Crystal & Symmetry & System & Method & Remark & Highest optical phonon frequency at Γ [cm-1] & experiment \\
\hline
ZnSiN2 & R3m & - & vdW-DF-C09 & without LO-TO splitting & 992 & - \\
β-Sn$_{3}$N$_{4}$ & - & +1% isotropic strain within the (0001) plane & PET-MAD-S 1.6 (machine-learned potential) & without LO-TO splitting & 739 & - \\
InBNP & No. 156 & - & PBEsol & without LO-TO splitting & 927 & - \\
CoCuSn8 & C222 & - & PBE & without LO-TO splitting & 181 & - \\
SnSi$_{4}$C$_{5}$ & No. 44 & -0.5% isotropic strain within the (001) plane & PBEsol & without LO-TO splitting & 872 & - \\
fluorite CdF$_{2}$ & No. 225 & - & PBEsol & without LO-TO splitting & 303 & highest zone-centre phonon 315 cm⁻¹ (300 K, Raman scattering) \\
CrCoSn$_{2}$ & No. 10 & - & MACE-MPA-0 (machine-learned potential) & without LO-TO splitting & 227 & - \\
Co$_{2}$Al & No. 164 & - & EAM (force field) & without LO-TO splitting & 347 & - \\
Ta$_{3}$NbO$_{8}$ & No. 10 & - & PET-OMat-S (machine-learned potential) & without LO-TO splitting & 705 & - \\
Al$_{4}$PN$_{3}$ & No. 215 & - & PET-MAD-S 1.6 (machine-learned potential) & without LO-TO splitting & 607 & - \\
hexagonal close-packed Sn & - & - & PBE+rVV10L & without LO-TO splitting & 104 & Sn (β-Sn, I41/amd): highest zone-centre phonon 126.6 cm⁻¹ (Γ5 mode, zero-pressure value of fit to pressure data, Raman spectroscopy) \\
Sc$_{4}$AlN$_{5}$ & No. 139 & - & CHGNet 0.3.0 (machine-learned potential) & without LO-TO splitting & 656 & - \\
NbWS4 & P-6m2 & +4.5% biaxial strain in the (0001) plane, other dimensions held & GFN1-xTB (tight binding) & without LO-TO splitting & 401 & - \\
2H delafossite CuGaO$_{2}$ & - & - & PBEsol & without LO-TO splitting & 749 & CuGaO2 (rhombohedral delafossite, R-3m): highest zone-centre phonon 729 cm⁻¹ (Raman spectroscopy) \\
In$_{2}$GaAl$_{2}$P$_{5}$ & No. 160 & uniaxial [1-100] strain of +1.2% & PBEsol & without LO-TO splitting & 449 & - \\
1T-NbS2 & P-3m1 & - & r2SCAN+rVV10 & without LO-TO splitting & 400 & NbS2 (3-layer polytype, R3m): highest zone-centre phonon 450 cm⁻¹ (Raman spectroscopy) \\
Pb3ZrTi2O9 & Cmm2 & - & MACE-MPA-0 (machine-learned potential) & without LO-TO splitting & 765 & - \\
YAlN2 & I41/amd & - & PET-OMat-S+D3(BJ) (machine-learned potential) & without LO-TO splitting & 643 & - \\
YScAl$_{2}$N$_{4}$ & No. 12 & - & PBEsol & without LO-TO splitting & 665 & - \\
ScAlN$_{2}$ & No. 166 & - & SevenNet-0+D3(BJ) (machine-learned potential) & without LO-TO splitting & 763 & - \\
zinc-blende FeN & F-43m & - & LDA & without LO-TO splitting & 666 & - \\
AsAlN$_{2}$ & No. 156 & - & SevenNet-l3i5 (machine-learned potential) & doubtful: it relaxed to a cell whose proportions differ from the given one's by over 8%; without LO-TO splitting & 767 & - \\
SnMoS$_{4}$ & No. 187 & +2% isotropic strain within the (0001) plane & LDA & without LO-TO splitting & 415 & - \\
AlC & No. 194 & - & MACE-MPA-0 (machine-learned potential) & without LO-TO splitting & 530 & - \\